r2SCAN+D3(BJ) run on GeSeS (space group P2/m), on the lattice of SiSeS finished: lowest zone-centre optic mode frequency (negative when imaginary) = 100.6 cm⁻¹
DFT-PBEsol run on orthorhombic Sc2SrO4 (space group Ama2, No. 40), -0.5% equibiaxial strain in (010) finished: calculated direct band gap = 3.693 eV
DFT-HSE06 run on NiAuAg2 (space group R3m) (remark: without LO-TO splitting) finished: maximum zone-center phonon frequency (no LO-TO splitting) = 203 cm⁻¹
DFT (LDA) run on tetragonal LaAs2O4I (space group P4/mmm, No. 123) finished: volume per atom = 15.7 Å3/atom
DFT-PBEsol run on orthorhombic ordered CaMgAu2Al0.5Ga0.5 (space group C222, No. 21), -3% equibiaxial strain in (010) finished: volume per atom = 20.2 Å3/atom
DFT-r2SCAN run on triclinic ordered Mg0.5Cd0.5SiSb0.5P1.5 (space group P1, No. 1) finished: theoretical density = 3.674 g cm⁻³, average nearest-neighbour interatomic distance = 2.368 Å, unit-cell edge length a = 5.810 Å, cell length b = 5.936 Å, unit cell dimension c = 6.687 Å, average distance d_avg from P to the 4 nearest atoms = 2.424 Å
SevenNet-l3i5 (machine-learned potential) run on LaCo2SiGe (space group I4mm) finished: highest Gamma-point phonon wavenumber of the calculated cell = 332.6 cm⁻¹, energy relative to the composition-weighted average of LaCo2Ge2 and LaCo2Si2 in their I4/mmm forms = 4.396 meV atom⁻¹
DFT-PBEsol run on Rb2AgTlI4 (space group P2/m), on the lattice of Rb2KTlI4 finished: lowest zone-centre optic mode frequency (negative when imaginary) = -42.17 cm⁻¹
DFT-r2SCAN run on Li3ScBi2 (space group P-3m1), on the lattice of Li3TbBi2 (remark: without LO-TO splitting) finished: maximum zone-center phonon frequency (no LO-TO splitting) = 355 cm⁻¹
rev-vdW-DF2 run on triclinic H2ScBr5 (space group P1, No. 1) (remark: doubtful) finished: electron band mass = 1.85 m_e
PET-MAD-S 1.6 (machine-learned potential) run on cubic Rb2Se finished: Tr(κL)/3 at 300 K = 2.162 W/(m·K), lattice thermal conductivity (κxx + κyy + κzz)/3 at 300 K with one isotope per element = 2.174 W/(m·K)
PET-OMAD-S (machine-learned potential) run on trigonal Au2Pt (space group P-3m1, No. 164) finished: highest Gamma-point phonon wavenumber of the calculated cell = 170.3 cm⁻¹
DFT-PBEsol run on Rb2NaRhF6 (space group Fm-3m) finished: volume per atom = 15.2 Å3/atom [lab value: volume = 15.31 Å³/atom (diffraction)]
PET-MAD-S 1.6 (machine-learned potential) run on tetragonal ordered Mg0.5Cd0.5GeP2 (space group I-4, No. 82) finished: compression modulus = 68 GPa
DFT-PBEsol run on monoclinic Rb3I2ClF6 (space group C2/m, No. 12) finished: electron band mass = 0.93 m_e
DFT-PBEsol run on rhombohedral Ag3SeF (space group R3, No. 146) finished: enthalpy of formation = -0.38 eV atom⁻¹
DFT-r2SCAN run on orthorhombic ordered In1.5Al0.5PN (space group Cmm2, No. 35) finished: DOS within ~0.2 eV of EF = 0.069 states/eV per atom
r2SCAN-L run on Sr2SSe (space group R3m) finished: relative energy E_rel (reference: P4/mmm structure) = 84.25 meV atom⁻¹
DFT-r2SCAN run on tetragonal AlTi3 (space group I4/mmm, No. 139), using the Ti3In cell parameters (remark: doubtful) finished: c-axis Drude plasma frequency = 2.037 eV, c-axis resistivity–mean free path product = 32.97 10⁻¹⁶ Ω m²
DFT-PBEsol run on monoclinic InBiS3 (space group P21/m, No. 11) finished: calculated VBM–CBM gap = 1.20 eV [lab value: InBiS3 (Pnma): band gap = 1.3 eV (film, 500 nm, optical absorption)]
DFT-r2SCAN run on tetragonal VHfSc2O (space group P4/mmm, No. 123), using the Sc2HfNbO cell parameters finished: net spin moment = 0.35 μB per atom
r2SCAN+rVV10 run on CrSiTe3 (space group R-3), +1.6% uniaxial strain along [1-100] finished: net spin moment = 0.60 μB per atom [lab value: unstrained CrSiTe3 (R-3): saturation moment per atom = 0.572 μB (single crystal, 2 K, SQUID magnetometry)]
HISS run on hexagonal Al2Rh3Ba (space group P6/mmm, No. 191) finished: calculated VBM–CBM gap = 0.00 eV
DFT-r2SCAN run on NbWAu8 (space group Cmmm) finished: lowest zone-centre optic mode frequency (negative when imaginary) = 41.47 cm⁻¹